W3Se2Te4 (space group P3m1, No. 156) by optB88-vdW => volume 26 Å³/atom
Cu3PtGa4 (space group P4/mmm, No. 123) by PET-OMat-S (machine-learned potential) => volume 14 Å³/atom
ZnGaAlS4 (space group I-4) by r2SCAN => volume 21 Å³/atom
TiTaNbC3 (space group Imm2, No. 44) by PET-OMat-S (machine-learned potential) => volume 11 Å³/atom
lithium niobite (LiNbO2) (space group P6_3/mmc, No. 194), +2% biaxial strain in the (10-10) plane by LDA => volume 9 Å³/atom [experiment: unstrained LiNbO2 (P63/mmc): volume 9.66 Å³/atom (diffraction)]
Li2AcInSe3S (space group Cm, No. 8) by SCAN+rVV10 => volume 24 Å³/atom
bismuth oxytelluride (Bi2O2Te) (space group I4/mmm, No. 139) by HSE06 => volume 20 Å³/atom
AgHg2InTe4 (space group I-42m, No. 121) by MS0 => volume 34 Å³/atom
Cd3Be3S5Te (space group P3m1, No. 156) by PBEsol => volume 20 Å³/atom
TiV2Ru (space group Immm, No. 71) by AM05 => volume 14 Å³/atom
AlInSSe2 (space group Cc) by PET-OMat-S (machine-learned potential) => volume 28 Å³/atom
CaCu2Sn2 (space group C2/m, No. 12) by HSEsol+SOC => volume 21 Å³/atom
Mg5ZnO6 (space group P-4m2, No. 115), at 6 GPa by PBEsol => volume 14 Å³/atom
potassium bisulfide (KHS) (space group P2_1/m, No. 11) by PBEsol => volume 22 Å³/atom
Ir2CdGa (space group P4/mmm, No. 123) by MACE-MPA-0 (machine-learned potential) (remark: doubtful: it relaxed to a cell whose proportions differ from the given one's by over 8%) => volume 16 Å³/atom
Sc4HfTiIr6 (space group C2/m, No. 12), +1% biaxial strain in the (100) plane by HSEsol => volume 16 Å³/atom